{"compound": "NiPtIr₂", "space_group": "I4̄m2", "method": "PBEsol", "volume [Å³ per atom]": 13.4}
{"compound": "ordered PbZnS₁.₅Se₀.₅", "space_group": "R3m", "method": "B1WC", "computed smallest direct gap [eV]": 1.944}
{"compound": "InHg₂CuS₄", "space_group": "Cm", "system": "with the lattice vectors of CuHg₂InSe₄", "method": "MACE-MPA-0 (machine-learned potential)", "remark": "doubtful: this method may have relaxed the cell to another structure than the given one", "lowest optical phonon at the zone centre (negative if imaginary) [cm⁻¹]": 26.96}
{"compound": "Ta2NbRu", "space_group": "P4/mmm", "system": "-1.5% biaxial strain in the (100) plane", "method": "r2SCAN", "density of states within about 0.2 eV of the Fermi level [states/eV per atom]": 0.478, "mean Fermi velocity [10⁵ m/s]": 5.721, "energy relative to the unstrained cell [meV/atom]": 8.181, "mean in-plane stress, positive in tension [GPa]": -5.349}
{"compound": "Ag₄V₃", "space_group": "P6/mmm", "system": "with the lattice vectors of V₃Pd₄", "method": "PBEsol", "computed band gap [eV]": 0.00}
{"compound": "Rh₂Ta", "space_group": "Cmmm", "method": "GAM", "density of states within about 0.2 eV of the Fermi level [states/eV per atom]": 0.527}
{"compound": "Sn₂Co", "space_group": "I4/mcm", "method": "r2SCAN", "formation energy [eV per atom]": 0.11}
{"compound": "GeHgSe₂", "space_group": "R3m", "method": "rVV10", "lowest optical phonon at the zone centre (negative if imaginary) [cm⁻¹]": 27.24}
{"compound": "PdLa₂Si₃", "space_group": "Pmm2", "method": "HSE06", "computed band gap [eV]": 0.00}
{"compound": "AlGaLa", "space_group": "Amm2", "method": "r2SCAN", "density [g/cm³]": 5.281, "mean distance to the nearest neighbour [Å]": 2.803, "lattice constant a [Å]": 4.506, "lattice constant b [Å]": 4.355, "lattice constant c [Å]": 7.551, "mean distance from the Ga site to its 4 nearest neighbours [Å]": 2.731}
{"compound": "ordered Ca₀.₅Sr₀.₅S₀.₅Te₀.₅", "space_group": "R3m", "method": "optPBE-vdW", "electron effective mass [electron masses]": 0.41}
{"compound": "Al₃NiTa₂", "space_group": "R3̄m", "method": "r2SCAN", "phonon-limited resistivity at 300 K [μΩ cm]": 21.4}
{"compound": "L12 Co₃Ti", "space_group": "Pm3̄m", "method": "r2SCAN", "remark": "doubtful", "magnetic moment [μB per atom]": 0.70}
{"compound": "BaHfV2O8", "space_group": "P-3m1", "method": "BEEF-vdW", "lowest optical phonon at the zone centre (negative if imaginary) [cm⁻¹]": 19.06}
{"compound": "HgZn3SSe3", "space_group": "Cm", "method": "PBEsol", "computed band gap [eV]": 0.54}
{"compound": "ordered Sr₃Si₀.₅Ge₀.₅O", "space_group": "Imm2", "system": "at p = 1.5 GPa", "method": "PBEsol", "volume [Å³ per atom]": 24.2}
{"compound": "ordered FrCs₀.₅K₁.₅Cl₃", "space_group": "C2/m", "method": "PBEsol", "lowest optical phonon at the zone centre (negative if imaginary) [cm⁻¹]": 36.71, "mean electronic relative permittivity": 2.525, "long-wavelength refractive index (mean over directions)": 1.589}
{"compound": "Y₂SrO₄", "space_group": "Fd3̄m", "measured": "Y2SrO4 (Pnma): band gap 6.1 eV (vacuum-ultraviolet reflectance)", "method": "DD-RSH-CAM", "computed band gap [eV]": 6.86}
{"compound": "IrPt2Cu", "space_group": "Pmmm", "method": "optB88-vdW", "remark": "without LO-TO splitting", "highest zone-center phonon [cm⁻¹]": 191}
{"compound": "ordered MgS₀.₂₅Se₀.₇₅", "space_group": "Pm3̄m", "system": "uniaxially strained by -1.5% along [001]", "method": "r2SCAN", "energy relative to the unstrained cell [meV/atom]": 1.700, "uniaxial stress, positive in tension [GPa]": -1.855}
{"compound": "Pd₃Pt", "space_group": "P6̄m2", "system": "with the lattice vectors of PtAu₃", "method": "PBEsol", "resistivity from phonons at 300 K (in the basal plane) [μΩ cm]": 28.18, "resistivity from phonons at 300 K (along c) [μΩ cm]": 48.70, "electron-phonon coupling constant λ": 0.887, "electrons' mean free path at 300 K [nm]": 2.287}
{"compound": "ZrAu2CuZn2", "space_group": "C2/m", "method": "r2SCAN", "volume [Å³ per atom]": 16.4}
{"compound": "Ag4In", "space_group": "C2/m", "method": "r2SCAN", "lattice constant a [Å]": 9.165, "lattice constant b [Å]": 4.203, "lattice constant c [Å]": 6.459, "density [g/cm³]": 10.01, "mean distance to the nearest neighbour [Å]": 2.914, "β of the conventional cell [°]": 133.2}
{"compound": "Be₄Se₃O", "space_group": "P4̄3m", "system": "uniaxially strained by -1% along [110]", "method": "LDA", "lowest optical phonon at the zone centre (negative if imaginary) [cm⁻¹]": 145.8, "mean electronic relative permittivity": 6.183, "long-wavelength refractive index (mean over directions)": 2.487}
{"compound": "defect chalcopyrite In₂CdTe₄", "measured": "band gap 1.2 eV (295 K, photocurrent spectroscopy)", "method": "DD-r2SCANH", "computed band gap [eV]": 1.88}
{"compound": "BiAu₄In₄Sb₃", "space_group": "P4̄3m", "system": "with the lattice vectors of In₄Ni₄BiSb₃", "method": "revTPSS", "density of states within about 0.4 eV of the Fermi level [states/eV per atom]": 0.446}
{"compound": "Sn₃V", "space_group": "I4/mmm", "method": "r2SCAN", "volume [Å³ per atom]": 23.2}
{"compound": "FrAsN2", "space_group": "Fd-3m", "method": "r2SCAN", "density [g/cm³]": 7.861, "mean distance to the nearest neighbour [Å]": 2.181, "lattice constant a [Å]": 8.198, "mean distance from the As site to its 4 nearest neighbours [Å]": 1.775}
{"compound": "InPd", "space_group": "R3̄m", "method": "r2SCAN", "bulk modulus [GPa]": 134}
{"compound": "Ga₃PAs₂", "space_group": "I4̄m2", "system": "-1.2% isotropic strain within the (001) plane", "method": "r2SCAN", "volume [Å³ per atom]": 21.6}
{"compound": "InCuY₂", "space_group": "Fm3̄m", "method": "PBEsol", "formation energy [eV per atom]": -0.35}
{"compound": "Y2AgAuTe", "space_group": "Amm2", "method": "AM05", "density of states within about 0.4 eV of the Fermi level [states/eV per atom]": 0.868}